LiCu3ZrTe4 (P-43m, no. 215) / GGA-PBEsol (remark: without LO-TO splitting) / ω_max(Γ): 360 cm-1
Cs2TeCl4I2 (I4/m, no. 87) / GGA-PBEsol (remark: without LO-TO splitting) / ω_max(Γ): 259 cm-1
Sc5PtAg4 (P4/mmm, no. 123) / PET-OMat-S (machine-learned potential) (remark: without LO-TO splitting) / ω_max(Γ): 234 cm-1
MgMn2NbO6 (P1) / CHGNet 0.3.0 (machine-learned potential) (remark: without LO-TO splitting) / ω_max(Γ): 645 cm-1
Ba2Tl2O5 (Ima2, no. 46) / MACE-MPA-0 (machine-learned potential) (remark: without LO-TO splitting) / ω_max(Γ): 494 cm-1
CS2 (Cmce, no. 64), at 1 GPa / LDA (remark: without LO-TO splitting) / ω_max(Γ): 1552 cm-1; vs experiment: CS2 (Cmce) at ambient pressure: highest zone-centre phonon = 1530 cm⁻¹ (ATR infrared)
RuMo2Si2 (C2/m, no. 12) / PET-OMat-S (machine-learned potential) (remark: without LO-TO splitting) / ω_max(Γ): 469 cm-1
C3H3IN2O3 (P21/m), at 4.5 GPa / MACE-MPA-0+D3(BJ) (machine-learned potential) (remark: without LO-TO splitting) / ω_max(Γ): 3086 cm-1
Ag6O2ClBr (Cmmm) / MACE-MPA-0 (machine-learned potential) (remark: doubtful; without LO-TO splitting) / ω_max(Γ): 371 cm-1
Zn2InSn2 (I4/mmm, no. 139) / HSE06 (remark: without LO-TO splitting) / ω_max(Γ): 169 cm-1
ZnHgSSe (P3m1), -1.5% biaxial strain in the (10-10) plane / vdW-DF-C09 (remark: without LO-TO splitting) / ω_max(Γ): 323 cm-1
HfTiRuCo (P4mm, no. 99) / PET-OMat-S (machine-learned potential) (remark: without LO-TO splitting) / ω_max(Γ): 289 cm-1
Kr (P6_3/mmc, no. 194) / HSE06+D3 (remark: without LO-TO splitting) / ω_max(Γ): 39 cm-1
Pd4InSn2Sb (I4/mmm, no. 139) / PET-OMat-S (machine-learned potential) (remark: without LO-TO splitting) / ω_max(Γ): 157 cm-1
2H-AlP, under biaxial strain of -0.75% in the (0001) plane / LDA (remark: without LO-TO splitting) / ω_max(Γ): 445 cm-1
GaBPAs (R3m), +1.2% biaxial strain in the (0001) plane / PET-MAD-S 1.6 (machine-learned potential) (remark: without LO-TO splitting) / ω_max(Γ): 698 cm-1
YTa3O9 (Pnma, no. 62), fixed LaTa3O9 cell / GGA-PBEsol (remark: without LO-TO splitting) / ω_max(Γ): 868 cm-1
Ti3Ru4Sb (R-3m, no. 166) / SevenNet-0 (machine-learned potential) (remark: without LO-TO splitting) / ω_max(Γ): 213 cm-1
C6Cl2N2S4 (P2_1/c, no. 14) / rVV10 (remark: without LO-TO splitting) / ω_max(Γ): 1517 cm-1
YInHf2O7 (Imma) / GGA-PBEsol (remark: without LO-TO splitting) / ω_max(Γ): 791 cm-1
CoNi3Fe4 (R3m, no. 160) / MACE-MPA-0 (machine-learned potential) (remark: without LO-TO splitting) / ω_max(Γ): 253 cm-1
Ba2CrNbO6 (Fm-3m, no. 225) / WC (remark: not the ground state; without LO-TO splitting) / ω_max(Γ): 741 cm-1
ordered Ge0.5Si0.5C (R3m, no. 160) / rev-vdW-DF2 (remark: without LO-TO splitting) / ω_max(Γ): 896 cm-1
VRuFe2 (P4/mmm, no. 123) / PET-OMat-S (machine-learned potential) (remark: without LO-TO splitting) / ω_max(Γ): 280 cm-1
Co3IrNi2 (P2/m, no. 10) / GGA-PBEsol (remark: without LO-TO splitting) / ω_max(Γ): 291 cm-1
Cd3ZnS4 (P-43m) / GGA-PBEsol (remark: without LO-TO splitting) / ω_max(Γ): 298 cm-1
Co3Cu3Sn2 (Pmmm, no. 47) / GGA-PBEsol (remark: without LO-TO splitting) / ω_max(Γ): 244 cm-1
ordered In0.2Ga0.8P0.4As0.6 (Imm2, no. 44) / PET-MAD-S 1.6 (machine-learned potential) (remark: without LO-TO splitting) / ω_max(Γ): 354 cm-1
PdFe (Pm-3m, no. 221) / optB86b-vdW (remark: not the ground state; without LO-TO splitting) / ω_max(Γ): 176 cm-1
YCu2AlGa (I4mm) / SevenNet-l3i5 (machine-learned potential) (remark: without LO-TO splitting) / ω_max(Γ): 307 cm-1
LaMnNP (P4/nmm) / GGA-PBEsol (remark: without LO-TO splitting) / ω_max(Γ): 725 cm-1
TaRuAgAl (F-43m, no. 216) / MACE-MPA-0 (machine-learned potential) (remark: without LO-TO splitting) / ω_max(Γ): 235 cm-1